Simulation summary

crystal; symmetry; system; theory; remark; result; experiment
Cu2ZnSnS4; I-4; +2% biaxial strain in the (001) plane; CHGNet 0.3.0 (machine-learned potential); -; V/N 20.5 A^3/atom; unstrained Cu2ZnSnS4 (I-4): volume 20.02 Å³/atom (293 K, diffraction)
BaAl2HfO6; I-42m, tetragonal; -; revPBE; doubtful: it includes the strain energy of another functional's geometry; formation enthalpy -2.75 eV atom⁻¹; -
Ru2Al9; P21/c, monoclinic; at 1.5 GPa; DFT-PBE; -; "largest Ru–ligand distance in the first coordination shell 2.578 Å; volumetric strain -1.484 %"; -
InGaAsSb; P3m1, trigonal; -3.6% biaxial strain in the (0001) plane, other dimensions held; PBE+D3; -; DOS within ~0.2 eV of EF 0.147 states/eV per atom; -
Ni3Sn3Sb; Cm, monoclinic; +1% biaxial strain in the (100) plane; vdW-DF-C09; -; "DOS within ~0.2 eV of EF 0.447 states/eV per atom; E_strain 1.903 meV atom⁻¹; mean in-plane stress (negative in compression) 1.672 GPa"; -
HfPtS4; P2/m, monoclinic; +0.8% biaxial strain in the (001) plane; PBE0+D3(BJ); -; theoretical minimum direct band gap 2.545 eV; -
ordered Al0.5Ga0.5P; P-4m2, tetragonal; -; DFT-PBE; -; "lattice parameter a 3.896 Å; unit-cell parameter c 5.502 Å; theoretical density 3.155 g/cc; avg. NN distance rNN 2.382 Å"; -
ordered Sc0.75In0.25N; C2/m, monoclinic; -; DFT-PBEsol; -; "lattice parameter a 20.95 Å; b 3.200 Å; unit-cell parameter c 5.539 Å; theoretical density 5.494 g/cc; avg. NN distance rNN 2.231 Å; β (conventional cell) 95.39 deg"; -
W2Re2SSe7; Pm, monoclinic; +3.6% uniaxial strain along [100], other dimensions held; rVV10; -; theoretical bandgap 0.00 eV; -
BiVC2; P63mc; -1.2% biaxial strain in the (0001) plane; PBE+D3(BJ); doubtful: the gap is so narrow that the bands may be crossed or inverted; theoretical minimum direct band gap 0.559 eV; -
TaFe3; Fm-3m, cubic; -; DFT-PBE; -; theoretical bandgap 0.00 eV; -
ZnTe; F-43m; +1.5% biaxial strain in the (001) plane; HSE06@PBE; -; theoretical bandgap 2.05 eV; unstrained ZnTe (cubic, F-43m): band gap 2.26 eV (300 K)
ordered Ga0.5Al0.5N; Pm, monoclinic; -; DFT (LDA); -; V/N 10.7 A^3/atom; -
ordered Ge0.9Si0.1; I-4m2, tetragonal; -; Tersoff (force field); -; "Voigt–Reuss–Hill shear modulus 57.78 GPa; E_Hill 138.9 GPa; elastic constant C11 160.6 GPa; elastic constant C12 25.87 GPa; elastic constant C13 47.18 GPa; elastic constant C33 138.7 GPa"; -
Fe6CoPdNi2; P4mm; +1.5% uniaxial strain along [100]; PET-OMat-S (machine-learned potential); -; V/N 12.0 A^3/atom; -
YLuTa2O8; P2, monoclinic; -; DFT-PBEsol; -; theoretical bandgap 3.98 eV; -
Ni2AgSn; Fm-3m; -; DFT-PBE; -; "lattice parameter a 6.186 Å; theoretical density 9.650 g/cc; avg. NN distance rNN 2.679 Å"; -
SnPtSe4; P-3m1; -; r2SCAN+rVV10; -; DOS within ~0.2 eV of EF 0.114 states/eV per atom; -
Li2CaVF8; I-4, tetragonal; -; PBE+U; -; "lattice parameter a 5.099 Å; unit-cell parameter c 10.24 Å"; -
BaSc2Si2O8; P-3, trigonal; -; DFT-PBE; -; orientationally averaged effective hole mass (harmonic average) 5.834 m0; -
AlBN2; P-6m2, hexagonal; -; vdW-DF-C09; doubtful: it relaxed to a cell whose proportions differ from the given one's by over 8%; V/N 10.6 A^3/atom; -
VMn2Al; P4/mmm, tetragonal; -; MACE-MPA-0 (machine-learned potential); -; V/N 12.3 A^3/atom; -
InGaTe3; C2/m, monoclinic; -; DFT-PBE; -; V/N 33.5 A^3/atom; -
Pb5SSe2Te2; R3m, rhombohedral; -; DFT-PBEsol; -; me* 0.12 m0; -